Simulation summary

[HSE06+BSE] ordered Sc0.5Al0.5N (space group C2/m): refractive index at 589 nm including excitonic effects = 2.535
[MN12-SX] SrMg2Bi2 (space group I4/mmm): calculated bandgap energy = 0.74 eV
[DFT (r2SCAN)] Cs2ScGaTe4 (space group C2): ΔHf = -1.17 eV atom⁻¹
[MACE-MPA-0 (machine-learned potential)] ordered BaZr0.5Ti0.5O3 (space group Fm-3m), +0.75% uniaxial strain along [111]: average volume per atom = 14.3 Å³ per atom
[DFT (PBEsol)] TiSiC2 (space group P3m1): hole effective mass mh* harmonically averaged over directions = 0.335 mₑ
[hybrid DFT (HSE06)] Ti2NbAl2 (space group Amm2): mean density of states in a window of roughly ±0.2 eV centred on EF = 0.584 states/eV per atom
[MVS] Be2Zn3S4Se (space group I-4m2): calculated Eg (direct) = 3.687 eV
[PBEsol+DMFT] YTiInGa (space group F-43m), on the lattice of YScInGa: calculated bandgap energy = 0.00 eV
[DFT (PBEsol)] ordered Hf0.5Zr0.5O2 (space group C2/m): calculated Eg (direct) = 4.318 eV
[PBEsol0] InAl4N5 (space group Imm2): calculated bandgap energy = 4.10 eV; vs measured: Al0.8In0.2N (alloy, P63mc): band gap = 4.24 eV (film, along c, 300 K, spectroscopic ellipsometry)
[r²SCAN+D3(BJ)+SOC] ordered Cd0.5Hg0.5Te (space group P-4m2), 4 + 4 superlattice (remark: doubtful: the gap is so narrow that the bands may be crossed or inverted): calculated bandgap energy = 0.03 eV
[DFT (PBEsol)] Sr2Ag3AuAl6 (space group P-6m2): ΔHf = -0.37 eV atom⁻¹
[vdW-DF3-opt2] TiWInC (space group P-6m2): ΔHf = -0.37 eV atom⁻¹
[PET-OMat-S (machine-learned potential)] LuZnPO (space group R-3m): compression modulus = 106 GPa
[revTPSS] Ti5Co (space group P4/mmm) (remark: doubtful: it includes the strain energy of another functional's geometry): ΔHf = -0.12 eV atom⁻¹
[r²SCAN0] ordered YAgSe0.5S1.5 (space group Cm) (remark: doubtful: it includes the strain energy of another functional's geometry): enthalpy of mixing ΔH_mix from the C2/m end members YAgS2 and YAgSe2 = 5.821 meV/atom
[optPBE-vdW] Ba4PoTe3 (space group Pm-3m): calculated bandgap energy = 1.65 eV
[MACE-MPA-0 (machine-learned potential)] Ti2TaZrN4 (space group I4/mmm): average volume per atom = 10.7 Å³ per atom
[SOGGA] AlB2-type YSi2, -0.8% uniaxial strain along [0001]: average volume per atom = 18.3 Å³ per atom; vs measured: unstrained YSi2 (P6/mmm): volume = 17.71 Å³/atom (diffraction)
[BLYP] MnZrF6 (space group R-3), on the lattice of MnVF6: net magnetic moment μ = 0.62 μB per atom
[hybrid DFT (HSE06)] LuZrCu2Ga2 (space group P-6m2): calculated bandgap energy = 0.00 eV
[N12] Pt3RhCu2Al6 (space group I4mm), +2% biaxial strain in the (001) plane (remark: doubtful): ΔE vs. the undeformed cell = 5.029 meV/atom
[TM] Ga5Al2SbAs6 (space group R3m) (remark: doubtful: it includes the strain energy of another functional's geometry): ΔHf = -0.28 eV atom⁻¹
[MACE-MPA-0 (machine-learned potential)] Cs3Ta2BiO9 (space group P-3m1): compression modulus = 53 GPa